DFT results

stishovite (SiO2) (space group P42/mnm) (at 4 GPa) was studied in PBE, where its volume equals 8.0 Å³/atom. As measured, SiO2 (P42/mnm) at ambient pressure has a volume of 7.77 Å³/atom (diffraction).
Within HSE06, SnCs<sub>2</sub>Br<sub>3</sub>I<sub>3</sub> (space group Fmm2) (+0.75% (001) biaxial strain) is found to have a computed band gap of 1.42 eV. When unstrained SnCs2Br3I3 (cubic, Fm-3m) is measured, the band gap is 1.43 eV.
Within GW (G₀W₀@PBE), 3C-SiC (space group F-43m) is found to have a computed band gap of 2.22 eV. When SiC (F-43m) is measured, the band gap is 2.4 eV (cubic 3C zincblende).
NbMoCo6 (space group P-6m2) (-1.5% uniaxial strain along [0001]) was studied in PBE (remark: doubtful), where its net magnetic moment equals 0.25 μB/atom.
Within PET-MAD-S 1.6+D3(BJ) (machine-learned potential), Al<sub>2</sub>NP (space group P3m1) is found to have a bulk modulus of 128 GPa.
Within WC, Na2MnCoAs2 (space group P-4m2) (+1.6% biaxial strain in the (110) plane, other dimensions held) (remark: doubtful) is found to have a density of states within about 0.2 eV of the Fermi level of 0.622 states/eV per atom, a spin polarisation near the Fermi level of 24.62 % and a largest spin moment on one atom of 2.814 μB.
Within PBEsol, Cu2CoNi (space group I-4m2) is found to have a net magnetic moment of 0.52 μB/atom.
Within PBE, NaCl-type ErS (uniaxially strained by -1.2% along [001]) (remark: not the ground state) is found to have a density of 7.744 g/cm³, a mean distance to the nearest neighbour of 2.752 Å, a shortest distance from S to its first shell of neighbours of 2.752 Å, a longest distance from S to its first shell of neighbours of 2.787 Å and a mean transverse strain of 0.067 %. In experiments on unstrained ErS (Fm-3m), the density is 8.38 g/cm³.
AlGa<sub>2</sub>Sc<sub>3</sub>N<sub>6</sub> (space group C2/m) was studied in PET-MAD-S 1.6 (machine-learned potential), where its formation energy equals -1.38 eV/atom.
Within LDA, InSc<sub>2</sub>N<sub>3</sub> (space group Immm) (uniaxially strained by -3% along [010]) (remark: doubtful: it includes the strain energy of another functional's geometry) is found to have an energy relative to the unstrained cell of -0.887 meV/atom.
Ti<sub>2</sub>ZrN<sub>3</sub> (space group Immm) (+1% (010) biaxial strain) was studied in AM05, where its density of states within about 0.2 eV of the Fermi level equals 0.422 states/eV per atom.
Within PBE, CuPt-ordered GaP<sub>0.5</sub>As<sub>0.5</sub> (space group R3m) (+2.25% (0001) biaxial strain) is found to have a strain normal to the (0001) plane of -0.896 %.
Within rSCAN, WSnS4 (space group P3m1) (on the lattice of WSnSe4) is found to have a computed band gap of 0.00 eV.
HfNiSi2 (space group P4/mmm) was studied in WC, where its density of states within about 0.2 eV of the Fermi level equals 0.458 states/eV per atom and its mean Fermi velocity equals 5.102 10⁵ m/s.
Co<sub>3</sub>Ir (space group P-6m2) (-1% (0001) biaxial strain) was studied in WC, where its net magnetic moment equals 1.20 μB/atom.
ordered WS<sub>0.5</sub>Se<sub>1.5</sub> (space group C2/m) (+3% (100) biaxial strain, out-of-plane dimension fixed) was studied in PBE+D3(BJ), where its energy relative to the unstrained cell equals 24.98 meV/atom and its mean in-plane stress, positive in tension equals 6.732 GPa.
Pb6SSe2Te3 (space group C2) (+2.4% biaxial strain in the (100) plane) was studied in GFN1-xTB (tight binding), where its volume equals 27.9 Å³/atom.
In<sub>2</sub>BAlN<sub>4</sub> (space group I-4) (-1% (001) biaxial strain) was studied in HSE06, where its computed smallest direct gap equals 2.760 eV.
HfSiS (space group P4/nmm) (+2% (001) biaxial strain, out-of-plane dimension fixed) was studied in MACE-MPA-0 (machine-learned potential), where its energy relative to the unstrained cell equals 14.61 meV/atom and its mean in-plane stress, positive in tension equals 6.698 GPa.
RbF (space group Fm-3m) (uniaxially strained by -1% along [110]) was studied in GW (G₀W₀@PBE), where its computed smallest direct gap equals 9.542 eV. When unstrained RbF (rock salt, Fm-3m) is measured, the band gap is 10.3 eV (mostly low-temperature values).
B2 CoSi was studied in PET-OMat-S (machine-learned potential), where its volume equals 10.8 Å³/atom.
Within WC, BaSnZr2O6 (space group P4/mmm) is found to have a computed band gap of 3.08 eV.
MoTa<sub>2</sub>CN<sub>2</sub> (space group Amm2) was studied in AM05, where its volume equals 11.1 Å³/atom.
Within PET-OMat-S (machine-learned potential), Mo<sub>6</sub>NdTe<sub>8</sub> (space group R-3) is found to have a lowest optical phonon at the zone centre (negative if imaginary) of 33.02 cm⁻¹.